First-principles data

Calculations on Mo₂Ti₃ (space group I4/mmm, No. 139) with HSE12+SOC yield a calculated bandgap of 0.0 eV.
With r2SCAN+rVV10, we obtain for Al₂LiSc₃ (space group P4/mmm, No. 123) a calculated bandgap of 0.0 eV.
With MS-B86bl, we obtain for ZnY2Sc (space group P4/mmm) a calculated bandgap of 0.0 eV.
Calculations on InScN₂ (space group R-3m, No. 166) (at 9 GPa) with HSE06 yield a calculated bandgap of 3.1 eV.
With PBEsol, we obtain for CuIr (space group I4₁/amd, No. 141) (on the lattice of IrRh) a calculated bandgap of 0.0 eV.
With revTPSS, we obtain for Cd4SSe3 (space group Pm) (+0.8% biaxial strain in the (001) plane) a calculated bandgap of 0.8 eV.
With r2SCAN, we obtain for Ga₅C₃N (space group P6₃mc, No. 186) (on the lattice of Al5C3N) a calculated bandgap of 0.9 eV.
Calculations on MnRh (space group Pm-3m) (+2.4% biaxial strain in the (110) plane) with GW (G0W0@PBEsol) yield a calculated bandgap of 0.0 eV.
With evGW@r2SCAN, we obtain for TaRb₂CsTe₄ (space group I-42m, No. 121) a calculated bandgap of 3.3 eV.
With r2SCAN+D3(BJ), we obtain for In₄TeSe₂S (space group Cm, No. 8) (-3% biaxial strain in the (100) plane) a calculated bandgap of 1.4 eV.
Calculations on Sc5AlN6 (space group P2/m) with WC (remark: doubtful: the gap is so narrow that the bands may be crossed or inverted) yield a calculated bandgap of 0.1 eV.
With PBEsol, we obtain for Rb₃P (space group P6₃/mmc, No. 194) a calculated bandgap of 0.0 eV.
Calculations on 1T-PtS₂ (+2.25% shear strain between [1-100] and [0001]) with M05-2X yield a calculated bandgap of 3.2 eV. Experimentally, unstrained PtS2 (P-3m1) has a band gap of 0.95 eV (layer-type structure).
With PBEsol+DMFT, we obtain for NbZrSiC (space group P-6m2, No. 187) a calculated bandgap of 0.0 eV.
Calculations on Sb₂Te₅ (space group Fdd2, No. 43) (on the lattice of As2Te5) with PBE0-1/3 yield a calculated bandgap of 1.9 eV.
With MN15, we obtain for γ-Ge₃N₄ (-1.5% uniaxial strain along [111]) a calculated bandgap of 5.1 eV.
With evGW@r2SCAN, we obtain for K2TeBr6 (space group I4/m) (on the lattice of Rb2TeBr6) a calculated bandgap of 4.3 eV. Experiment gives unstrained K2TeBr6 (P21/c) an optical gap of 2.17 eV (optical).
With DD-r2SCANH, we obtain for InFrO₂ (space group I-42d, No. 122) (-1% uniaxial strain along [100]) a calculated bandgap of 4.3 eV.
With DD-RSH-CAM, we obtain for AlGa₂As₃ (space group C222₁, No. 20) a calculated bandgap of 1.9 eV.
Calculations on AlGeO₃ (space group P-31m, No. 162) with HSE06 yield a calculated bandgap of 5.0 eV.
With TASK, we obtain for AlIn₃NSb₃ (space group Cm, No. 8) a calculated bandgap of 0.0 eV.
With HSE06, we obtain for Ga₂SrBaSi₂ (space group P4mm, No. 99) a calculated bandgap of 0.0 eV.
Calculations on Ta₂O₅ (space group C2/m, No. 12) (+1% biaxial strain in the (100) plane) with AM05 yield a calculated bandgap of 3.1 eV. In the lab, unstrained Ta2O5 (phase not stated) shows a band gap of 4.2 eV (300 K).
With HSE06, we obtain for ZrAl2Ga (space group P4/mmm) (on the lattice of ZrZn2Ga) a calculated bandgap of 0.0 eV.
With optB86b-vdW, we obtain for In₂Ag₂SeS₃ (space group C2, No. 5) (+1% biaxial strain in the (001) plane) a calculated bandgap of 0.3 eV.
Calculations on Ga4AlBN6 (space group R3) with AM05 yield a calculated bandgap of 2.8 eV.
With WC, we obtain for Mg₂SSe (space group R-3m, No. 166) a calculated bandgap of 2.0 eV.
With r2SCAN, we obtain for AlCoF₆ (space group R-3, No. 148) (remark: doubtful: the run may have ended in a false, metastable or unconverged electronic or spin state) a calculated bandgap of 0.0 eV.
With AM05, we obtain for Pb₆S₅ (space group C2/m, No. 12) (+2% biaxial strain in the (001) plane) a calculated bandgap of 0.0 eV.
Calculations on Cs2SrZn2S4 (space group C2/m) with HSE06 yield a calculated bandgap of 3.4 eV.
Calculations on Pd₃CdMgSi (space group R3m, No. 160) with AM05 yield a calculated bandgap of 0.0 eV.
Calculations on LiCuGa2Se4 (space group I-42m) (-0.5% uniaxial strain along [100]) with DSH yield a calculated bandgap of 2.2 eV.